EAM (force field) predicts that ordered W0.75Mo0.25 (space group P4/mmm) has a mean atomic volume of 16 A^3/atom.

HSE06+D3 predicts that GeIBr2 (space group C2/m) has a mean atomic volume of 42 A^3/atom.

DFT-LDA gives ScGeSbTe4 (space group R3m) (-1.5% biaxial strain in the (0001) plane) a mean atomic volume of 28 A^3/atom.

SOGGA gives L12-ordered Au3Cu a mean atomic volume of 15 A^3/atom. When it is measured, the volume is 15.76 Å³/atom (diffraction).

GGA-PBEsol gives Hf2Nb2CN3 (space group Pmm2) a mean atomic volume of 11 A^3/atom.

rigid-ion Morse (force field) predicts that TiGeO4 (space group F-43m) has a mean atomic volume of 22 A^3/atom.

GAM gives TiNb3B4 (space group Pmm2) a mean atomic volume of 11 A^3/atom.

DFT-LDA predicts that stannous selenide (space group P3m1) (biaxial ε_∥ = +2.4%, (0001) plane) (remark: doubtful: it relaxed to a cell whose proportions differ from the given one's by over 8%) has a mean atomic volume of 28 A^3/atom. Experimentally, unstrained SnSe (Fm-3m) has a volume of 27.27 Å³/atom (diffraction).

r2SCAN+rVV10 gives KAg2VO4 (space group I-42m) (remark: doubtful: it relaxed to a cell whose proportions differ from the given one's by over 8%) a mean atomic volume of 15 A^3/atom.

PET-OMAD-S (machine-learned potential) predicts that PbCd5Te2S4 (space group P1) has a mean atomic volume of 29 A^3/atom.

r²SCAN gives Sr2CaAg3 (space group P4/mmm) a mean atomic volume of 28 A^3/atom.

r²SCAN gives ordered In2Sb0.5As2.5 (space group Imm2) a mean atomic volume of 30 A^3/atom.

PET-OMAD-S+D3(BJ) (machine-learned potential) predicts that InAsS3 (space group C2/m) has a mean atomic volume of 21 A^3/atom.

r²SCAN predicts that RbNaCa2P2 (space group P4mm) has a mean atomic volume of 31 A^3/atom.

DFT-LDA gives Sn2Pb2S2TeSe (space group Pm) a mean atomic volume of 27 A^3/atom.

r²SCAN gives Na2LaO6I (space group R-3) (biaxial ε_∥ = +1%, (11-20) plane) a mean atomic volume of 14 A^3/atom.

PET-OMAD-S (machine-learned potential) gives CsCuCdS2 (space group Cmme) a mean atomic volume of 26 A^3/atom.

r2SCAN+D4 predicts that Zn2SSe (space group I-42d) (+1% biaxial strain in the (110) plane) has a mean atomic volume of 21 A^3/atom.

PET-OMAD-S (machine-learned potential) predicts that GaAlS3 (space group Cc) has a mean atomic volume of 21 A^3/atom.

HSE predicts that rock salt scandium monosulphide (space group Fm-3m) (uniaxial [110] strain of +3.6%) has a mean atomic volume of 18 A^3/atom. Measurements on unstrained ScS (Fm-3m) find a volume of 17.23 Å³/atom (diffraction).

GGA-PBEsol gives Cd3STe2 (space group Imm2) a mean atomic volume of 31 A^3/atom.

r2SCAN+rVV10 gives nickel diselenide (space group P-3m1) (biaxial ε_∥ = -1.2%, (0001) plane) a mean atomic volume of 18 A^3/atom. As measured, unstrained NiSe2 (Pa-3) has a volume of 17.65 Å³/atom (diffraction).

HSE predicts that BaPdPbSi2 (space group I4mm) has a mean atomic volume of 23 A^3/atom.

r²SCAN gives BaPdO3 (space group Pm-3m) a mean atomic volume of 13 A^3/atom.

r²SCAN gives Sr2ZnO2I2 (space group C2/m) a mean atomic volume of 25 A^3/atom.

HISS+SOC predicts that HgInAlTe4 (space group I-4) has a mean atomic volume of 34 A^3/atom.

r²SCAN predicts that zinc monoselenide (space group P6_3mc) has a mean atomic volume of 23 A^3/atom. When ZnSe (F-43m) is measured, the volume is 22.55 Å³/atom (diffraction).

HSE06+D3(BJ) gives ZrPt2S2Se4 (space group P3m1) a mean atomic volume of 20 A^3/atom.

AM05 gives BaPtAuIn (space group R3m) a mean atomic volume of 26 A^3/atom.

PET-OMat-S (machine-learned potential) gives MgHg2SSe2 (space group P3m1) a mean atomic volume of 22 A^3/atom.

HSE predicts that Pd2Cu2InSn (space group I4mm) (biaxial ε_∥ = -0.8%, (110) plane) has a mean atomic volume of 17 A^3/atom.

r2SCAN+D3(BJ) predicts that Ba2TaO4 (space group I4/mmm) (at 2 gigapascals) has a mean atomic volume of 16 A^3/atom.